First-principles data

- Al$_7$Mg (space group #225): DFT (r2SCAN) second-highest principal plasma energy divided by the highest 1, total solar absorptance of a smooth, flat surface 12 %, luminous transmittance in daylight (10 nm film) 7.2 %, plasmonic FOM (−Re ε/Im ε) at 555 nm 2.20, R at 555 nm 89 %, absolute reflectance anisotropy between polarizations at 555 nm 0 points
- BaMgScF7 (space group P21/c): r2SCAN+U shear elastic modulus 28 GPa, Young's modulus 73 GPa
- Cu2Ga2Se3S (space group C2), (20-1) surface: r2SCAN+rVV10 surface energy per unit area 0.6 J/m²
- chalcopyrite-type ZnGeP$_2$: r2SCAN+rVV10 density 4.21 g/cm^3, energy above the lowest-energy combination of other phases -46 meV/atom, atomisation energy per atom 3.49 eV/atom [lab value: density = 4.17 g/cm³ (chalcopyrite)]
- Ag$_2$GeO$_3$ (space group #19): DFT (r2SCAN) shear elastic modulus 17 GPa, Young's modulus 49 GPa
- half-Heusler NiScSb (space group #216): Boltzmann equation in r2SCAN relative coherence contribution to the lattice thermal conductivity at room temperature (BTE, r2SCAN) 0.35 %, lattice thermal conductivity anisotropy ratio κ$_{max}$/κ$_{min}$ at room temperature (BTE, r2SCAN) 1.00, smallest eigenvalue of the κ$_L$ tensor at room temperature (r2SCAN-BTE) 14.39 W/(m K), r2SCAN BTE mode-averaged phonon linewidth normalized by frequency at room temperature 0.47 %, κ$_l$,avg (300 K, phonon BTE, r2SCAN) 14.39 W/(m K) [lab value: thermal conductivity = 8.1 W/(m K) (295 K, measured total)]
- WY$_6$O$_{12}$ (space group #148): DFT (r2SCAN) density 5.89 g/cm^3, energy above the lowest-energy combination of other phases -9 meV/atom, atomisation energy per atom 7.14 eV/atom [lab value: WY6O12 (Fm-3m): density = 6000 kg/m³]
- RbCd4P3 (space group P4/mmm): r2SCAN+rVV10 shear elastic modulus 16 GPa, Young's modulus 42 GPa
- cubic CeBaO$_3$, (210) facet: DFT (r2SCAN) surface energy per unit area 0.9 J/m²
- CsHoTe2 (space group R-3m), temperature: 300: r2SCAN+rVV10 c-axis lattice thermal conductivity at room temperature from the Boltzmann transport equation with r2SCAN 1.93 W/(m K)
- Ga$_4$CuPt (space group #123): DFT (PBEsol) density 8.96 g/cm^3, energy above the lowest-energy combination of other phases 9 meV/atom, total DOS at the Fermi energy 0.34 per eV per atom
- SnCdGeAsP (space group #1), (001) facet, another cut: DFT (r2SCAN) (remark: may be polar) surface energy per unit area 0.7 J/m²
- Sr3Ge2O7 (space group I4/mmm): perturbation theory (r2SCAN) ion-clamped dielectric constant passed to AMSET 3.9
- GaNdBaO$_4$ (space group #107): G0W0 with the Bethe-Salpeter equation (from r2SCAN) (remark: 4f levels left out) lowest direct exciton energy (G0W0+BSE) 5.08 eV, calculated excitonic binding energy entering the optical bandgap 0.30 eV
- MgCu$_2$O$_3$ (space group #65): r2SCAN+U mean atomic volume 10 Å³/atom [lab value: MgCu2O3 (Pmmn): volume = 9.94 Å³/atom (diffraction)]
- SrW2O6 (space group C2/m): hybrid DFT (HSE06) electronic dielectric constant 4.35, lowest zone-centre optical mode frequency 110 cm-1, top of the phonon spectrum at Γ with the LO–TO correction applied 825 cm-1
- Sn$_3$GeO$_8$ (space group #154): r2SCAN, without spin-orbit coupling, over all directions m$_e$* 0.37 mₑ
- C40 CrSi$_2$: time-dependent r2SCAN main peak position of the TDDFT energy-loss function 21.9 eV
- GaLa$_3$Se$_6$ (space group #36): hybrid DFT (HSE06) calculated lowest direct bandgap 2.53 eV
- MgK$_2$Te$_2$ (space group #72): Boltzmann equation in r2SCAN+rVV10 relative coherence contribution to the lattice thermal conductivity at room temperature (BTE, r2SCAN) 9.03 %, lattice thermal conductivity anisotropy κ$_{max}$/κ$_{min}$ at room temperature (dispersion-corrected r2SCAN) 2.36, smallest principal value of the lattice thermal conductivity tensor at room temperature from r²SCAN with van der Waals interactions 0.57 W/(m K), mean relative phonon linewidth at room temperature (dispersion-corrected r2SCAN) 3.2 %, κ$_l$,avg (300 K, phonon BTE, r2SCAN) 0.92 W/(m K)
- CuY$_2$Se (space group #166), temperature: 300: r2SCAN+rVV10 four-phonon scattering fraction for heat-carrying modes at room temperature from the Boltzmann transport equation with r2SCAN 5.2 %, phonon MFP at 50% of cumulative κ$_L$ at room temperature from the Boltzmann transport equation with r2SCAN 17.2 nm
- InAu$_2$Ag$_2$ (space group #15), (111) facet: DFT (r2SCAN) surface energy per unit area 0.9 J/m²
- Cd$_2$HgO$_3$ (space group #166), (10-14) facet: DFT (r2SCAN) ionisation energy 5.2 eV
- SnZn$_2$SiN$_4$ (space group #31): the Wannier-Mott model (on r2SCAN's masses and permittivity) (remark: by the Wannier-Mott model) calculated excitonic binding energy entering the optical bandgap 0.08 eV
- Cd$_2$Cs$_3$F$_7$ (space group #139): optB86b-vdW mean atomic volume 20 Å³/atom
- La$_3$SbN$_2$ (space group #11), temperature: 600, bands: hse06, carriers: electrons, doping: 19: AMSET without the carriers' screening of phonons (r2SCAN's bands fitted to HSE06's, with spin-orbit coupling) electron mobility at 600 K (AMSET) 9 cm²/Vs, AMSET electron mobility along the second-best axis at 600 K 11 cm²/Vs, Fröhlich scattering fraction for electrons in the impurity-free crystal at 600 K 95 %, polar optical phonon scattering rate of electrons in the pure crystal at 600 K 244.1 per ps, AMSET carrier mobility at an n-type doping level of 10¹⁹ cm⁻³ and T = 600 K 9 cm²/Vs, n-type electrical conductivity from AMSET at a carrier density of 10¹⁹ cm⁻³ and T = 600 K 14 S/cm
- InGeTe (space group #156): r2SCAN+rVV10 mean atomic volume 26 Å³/atom
- SnCs$_3$Te$_3$ (space group #15): r2SCAN+rVV10 mean atomic volume 46 Å³/atom [lab value: volume = 45.48 Å³/atom (223 K, diffraction)]
- Al$_4$HfC$_4$ (space group #164), (0001) facet: DFT (r2SCAN) surface energy per unit area 1.2 J/m²
- NbSr$_2$O$_4$ (space group #139): DFT (r2SCAN) absolute reflectance anisotropy between polarizations at 633 nm 8 points, imaginary part of the interband dielectric function averaged over 800–2500 nm 1.8, mean absorption cross section per unit volume of a small sphere in water at wavelengths from 700 to 1350 nm 27.4 μm² per μm³, mean absorption cross section per unit volume of a small sphere in water at wavelengths from 400 to 700 nm 4.0 μm² per μm³
- Al$_3$AgSb$_2$Te$_2$ (space group #115): r2SCAN+rVV10 magnetic moment per atom 0.0 μB/atom
- Sn6Se5 (space group C2/m): r2SCAN+rVV10 density 6.25 g/cm^3, energy above the lowest-energy combination of other phases 141 meV/atom, atomisation energy per atom 3.41 eV/atom, total DOS at the Fermi energy 0.30 per eV per atom